Computed values

Crystal	Space group	System	Method	Remark	Result	measured
RaSrHf2O6	P4/mmm	-	r2SCAN	-	magnetic moment 0.0 μB/atom	-
Cs2ReCl4F2	C2/m	-	r2SCAN+rVV10	-	density 4.49 g/cm³; energy above competing phases 42 meV/atom; cohesive energy 3.89 eV/atom	-
Li2Ag5F12	P-1	-	r2SCAN	-	calculated least direct gap 1.12 eV	-
orthorhombic LiCrTe$_{2}$	No. 58	-	r2SCAN	-	magnetic moment 0.8 μB/atom	-
monoclinic HfBrCl	No. 11	-	r2SCAN+rVV10	-	magnetic moment 0.0 μB/atom	-
hexagonal LaZnSn	No. 187	compare: structure	RPBE against the same structure	-	energy in RPBE above the lower structure in its try's report 33 meV per atom	-
tetragonal CdFeF$_{4}$	No. 109	-	r2SCAN+U	-	largest atomic moment 3.49 μB; magnetisation 0.00 T; lead of parallel spins over the best other order -8.7 meV per magnetic atom	-
rhombohedral LiAl(CO$_{3}$)$_{2}$	No. 148	-	an optimally tuned hybrid (PBE-based)	-	calculated excess of the least direct gap over the band gap, by the optimally tuned hybrid 0.56 eV; tuned share of exact exchange at short range 36.2 %; spread of the Wannier function that it's tuned on 1.63 Å²	-
tetragonal RbCaSb	No. 129	-	r2SCAN+rVV10	-	volume 40 Å³/atom	-
monoclinic Pt$_2$NaKTe$_4$	Cm	-	PBE	-	volume 30 Å³/atom	-
orthorhombic BeMnO$_{3}$	No. 70	-	r2SCAN+U	-	formation energy -2.3 eV/atom	-
kapellasite (Cu$_{3}$Zn(OH)$_{6}$Cl$_{2}$)	-	-	r2SCAN+rVV10	-	formation energy -1.1 eV/atom	-
CsVN2	Fd-3m	-	PBE	-	magnetic moment 0.0 μB/atom	-
La3B2N4	Immm	-	r2SCANh	-	formation energy -1.5 eV/atom	-
IrPSe	Pmn21	-	r2SCAN	-	shear modulus 106 GPa; Young's modulus 265 GPa	-
tetragonal Fe$_{4}$Ni$_{5}$Ge$_{3}$	No. 123	-	r2SCAN	-	volume 12 Å³/atom	-
orthorhombic Cs$_{2}$LiVS$_{4}$	No. 70	-	PBE	-	volume 32 Å³/atom	volume 29.98 Å³/atom (diffraction)
orthorhombic Cs$_{2}$SrPbSn$_{3}$	No. 31	-	HSE06	-	calculated band gap 0.9 eV	-
CoRh9	C2/m	-	r2SCAN	-	volume 14 Å³/atom	-
rhombohedral Bi$_{2}$O$_{3}$	No. 167	-	HSE06	-	calculated band gap 3.1 eV	Bi2O3 (phase not stated): band gap 2.8 eV (300 K, direct)
delafossite LaCuO$_{2}$	No. 166	-	r2SCAN	-	volume 18 Å³/atom	volume 18.10 Å³/atom (diffraction)
monoclinic UB$_{2}$O$_{6}$	No. 15	-	r2SCAN+rVV10	-	bulk modulus 54 GPa	-
monoclinic Cs$_{2}$CdBr$_{2}$Cl$_{2}$	No. 11	-	r2SCAN+rVV10	-	formation energy -1.8 eV/atom	-
monoclinic ZrTiSe$_{4}$	No. 10	-	HSE06	-	calculated least direct gap 0.64 eV	-
U3Co9Ni2B4	P6/mmm	-	r2SCAN	-	magnetic moment 0.0 μB/atom	-
tetragonal LiNb$_{2}$Se	No. 129	-	r2SCAN+rVV10	-	volume 16 Å³/atom	-
rhombohedral NbSeI	No. 160	-	r2SCAN+D4	the magnetic order is undecided	largest atomic moment 0.45 μB; magnetisation 0.07 T; lead of parallel spins over the best other order 0.0 meV per magnetic atom	-
cubic ScFeCo$_{4}$	No. 216	-	r2SCAN	-	largest atomic moment 3.18 μB; magnetisation 1.37 T; size of the spin polarisation at Fermi level 75 %; lead of parallel spins over the best other order 140.1 meV per magnetic atom	-
tetragonal VPt$_{2}$Zn	No. 123	-	r2SCAN	-	density 14.92 g/cm³; cohesive energy 5.01 eV/atom; states at Fermi level 0.54 per eV per atom	-
tetragonal Li$_{2}$EuSiS$_{4}$	No. 121	-	PBE	-	largest atomic moment 6.85 μB; magnetisation 0.50 T; lead of parallel spins over the best other order 1 meV per magnetic atom	-
hexagonal WO$_{3}$	No. 183	-	HSE06	-	volume 14 Å³/atom	WO3 (P21/c): volume 13.22 Å³/atom (diffraction)
Sc4Ni7Si6	Im-3m	-	PBE	-	calculated band gap 0.0 eV	-